Calculated properties

1. GaLiO2 (P63/mmc, No. 194): DFT-LDA lattice constant a 2.963 Å, lattice constant c 11.05 Å, density 4.295 g/cm³, mean distance to the nearest neighbour 1.805 Å; vs expt.: GaLiO2 (orthorhombic, class 2mm, Pna21): density 4.19 g/cm³
2. NbN (P63mc, No. 186): DFT (PBEsol) lattice constant a 3.150 Å, lattice constant c 5.955 Å, density 6.938 g/cm³, mean distance to the nearest neighbour 1.965 Å; vs expt.: NbN (cubic, Fm-3m): density 8.47 g/cm³ (298 K)
3. SnSi2O6 (C222), +1.5% biaxial strain in the (100) plane: DFT (PBE) lattice constant a 5.171 Å, lattice constant b 9.766 Å, lattice constant c 6.001 Å, density 2.968 g/cm³, mean distance to the nearest neighbour 1.664 Å, shortest distance from O to its first shell of neighbours 1.624 Å
4. CoRuTaTi (P4mm, No. 99), +2% biaxial strain parallel to (110): DFT (PBE) lattice constant a 3.082 Å, lattice constant c 6.301 Å, density 10.79 g/cm³, mean distance to the nearest neighbour 2.629 Å, shortest distance from Ta to its first shell of neighbours 2.661 Å, longest distance from Ta to its first shell of neighbours 3.230 Å
5. Sn4S3Se5 (Cm): rev-vdW-DF2 lattice constant a 24.94 Å, lattice constant b 3.802 Å, lattice constant c 6.574 Å, density 5.333 g/cm³, mean distance to the nearest neighbour 2.667 Å, β of the conventional cell 105.2 °
6. NiCoRu2Si8 (P4mm, No. 99), at 12 GPa: DFT (PBE) lattice constant a 3.694 Å, lattice constant c 11.62 Å, density 5.704 g/cm³, mean distance to the nearest neighbour 2.321 Å, shortest distance from Si to its first shell of neighbours 2.255 Å, longest distance from Si to its first shell of neighbours 2.715 Å
7. SiO2 (C2221, No. 20), -2% biaxial strain parallel to (001): r2SCAN meta-GGA lattice constant a 4.844 Å, lattice constant b 8.668 Å, lattice constant c 8.209 Å, density 2.316 g/cm³, mean distance to the nearest neighbour 1.607 Å, shortest distance from O to its first shell of neighbours 1.602 Å; vs expt.: SiO2 (C2221): a = 5.034, b = 8.755, c = 8.212 Å (diffraction, on the paper's own axes); unstrained SiO2 (α-tridymite, C2221): density 2.26 g/cm³
8. ordered Sn0.5Ge0.5C7 (P-4m2, No. 115), +0.5% biaxial strain parallel to (001): DFT (PBE) lattice constant a 5.605 Å, lattice constant c 3.939 Å, density 4.825 g/cm³, mean distance to the nearest neighbour 1.676 Å, shortest distance from Sn to its first shell of neighbours 1.951 Å, longest distance from Sn to its first shell of neighbours 1.951 Å
9. Pb2CGe (R3m, No. 160): DFT (PBEsol) lattice constant a 4.042 Å, lattice constant c 20.86 Å, density 8.424 g/cm³, mean distance to the nearest neighbour 2.408 Å, shortest distance from Pb to its first shell of neighbours 2.278 Å, longest distance from Pb to its first shell of neighbours 2.422 Å
10. Ni8CO (P4/mmm, No. 123), uniaxial strain ∥ [001]: +1%: DFT (PBEsol) lattice constant a 3.690 Å, lattice constant c 7.456 Å, density 8.136 g/cm³, mean distance to the nearest neighbour 1.982 Å, shortest distance from C to its first shell of neighbours 1.796 Å, longest distance from C to its first shell of neighbours 1.845 Å
11. ordered Ta0.2Nb0.8N (Amm2, No. 38), +0.75% biaxial strain parallel to (001): r2SCAN meta-GGA lattice constant a 2.901 Å, lattice constant b 2.973 Å, lattice constant c 25.44 Å, density 9.424 g/cm³, mean distance to the nearest neighbour 2.230 Å, shortest distance from N to its first shell of neighbours 2.212 Å
12. Nd2Li3Ag (R-3m), +2% uniaxial strain along [0001]: DFT (PBEsol) lattice constant a 5.531 Å, lattice constant c 15.18 Å, density 5.167 g/cm³, mean distance to the nearest neighbour 2.959 Å, shortest distance from Ag to its first shell of neighbours 2.992 Å, longest distance from Ag to its first shell of neighbours 3.234 Å
13. Ru2WLi (Fm-3m, No. 225): DFT (PBE) lattice constant a 6.039 Å, density 11.85 g/cm³, mean distance to the nearest neighbour 2.615 Å
14. AlB5N5P (P3m1, No. 156), at 8 GPa: PBE+D3(BJ) lattice constant a 2.619 Å, lattice constant c 16.79 Å, density 3.031 g/cm³, mean distance to the nearest neighbour 1.603 Å, shortest distance from B to its first shell of neighbours 1.512 Å, longest distance from B to its first shell of neighbours 1.798 Å
15. V4SrCs2O12 (P4/mmm, No. 123): DFT (PBEsol) lattice constant a 7.901 Å, lattice constant c 5.581 Å, density 3.571 g/cm³, mean distance to the nearest neighbour 1.892 Å, shortest distance from V to its first shell of neighbours 1.649 Å, longest distance from V to its first shell of neighbours 1.790 Å; vs expt.: a = 7.918, c = 5.578 Å (diffraction)
16. TlFe3Te3 (P63/m, No. 176): DFT (PBE) lattice constant a 9.464 Å, lattice constant c 4.249 Å, density 7.606 g/cm³, mean distance to the nearest neighbour 2.713 Å; vs expt.: a = 9.35, c = 4.223 Å (diffraction)
17. TaNb2TiC4 (P2/m, No. 10), uniaxial strain ∥ [100]: +4.5%: r2SCAN meta-GGA lattice constant a 5.684 Å, lattice constant b 3.118 Å, lattice constant c 5.416 Å, density 8.536 g/cm³, mean distance to the nearest neighbour 2.218 Å, shortest distance from Nb to its first shell of neighbours 2.231 Å
18. PtZrSi2 (Pmn21, No. 31), +2.4% biaxial strain parallel to (001): DFT (PBEsol) lattice constant a 4.163 Å, lattice constant b 5.886 Å, lattice constant c 5.186 Å, density 8.951 g/cm³, mean distance to the nearest neighbour 2.600 Å, shortest distance from Si to its first shell of neighbours 2.561 Å
19. Al4W (Cm, No. 8), +0.5% biaxial strain parallel to (010): DFT (PBE) lattice constant a 5.305 Å, lattice constant b 17.77 Å, lattice constant c 5.269 Å, density 5.942 g/cm³, mean distance to the nearest neighbour 2.631 Å, shortest distance from W to its first shell of neighbours 2.563 Å; vs expt.: unstrained Al4W (Cm): density 6.04 g/cm³ (X-ray)
20. ordered InTe0.5S0.5 (Ima2, No. 46), uniaxial strain ∥ [100]: -1%: r2SCAN meta-GGA lattice constant a 6.783 Å, lattice constant b 8.403 Å, lattice constant c 8.341 Å, density 5.439 g/cm³, mean distance to the nearest neighbour 2.800 Å, shortest distance from S to its first shell of neighbours 2.493 Å
21. TiSi2O6 (C222, No. 21), uniaxial strain ∥ [010]: -1.6%: DFT (PBE) lattice constant a 5.189 Å, lattice constant b 9.343 Å, lattice constant c 5.905 Å, density 2.321 g/cm³, mean distance to the nearest neighbour 1.649 Å, shortest distance from Ti to its first shell of neighbours 1.812 Å
22. ordered Zr0.75Hf0.25O2 (P4/mmm, No. 123), at 3 GPa: r2SCAN meta-GGA lattice constant a 3.580 Å, lattice constant c 10.12 Å, density 7.425 g/cm³, mean distance to the nearest neighbour 2.190 Å, shortest distance from Hf to its first shell of neighbours 2.186 Å, longest distance from Hf to its first shell of neighbours 2.186 Å
23. LaLuTe6 (Amm2, No. 38), uniaxial strain ∥ [100]: +2.4%: PBE+D3(BJ) lattice constant a 4.410 Å, lattice constant b 4.249 Å, lattice constant c 25.50 Å, density 7.503 g/cm³, mean distance to the nearest neighbour 3.110 Å, shortest distance from Lu to its first shell of neighbours 3.114 Å
24. rock-salt PbSe (Fm-3m), at 2 GPa: r2SCAN meta-GGA lattice constant a 6.106 Å, density 8.351 g/cm³, mean distance to the nearest neighbour 3.053 Å, shortest distance from Pb to its first shell of neighbours 3.053 Å, longest distance from Pb to its first shell of neighbours 3.053 Å, change in volume -3.505 %; vs expt.: PbSe (Fm-3m) at ambient pressure: a = 6.147 Å (300 K); PbSe (rock salt, Fm-3m) at ambient pressure: density 8.26 g/cm³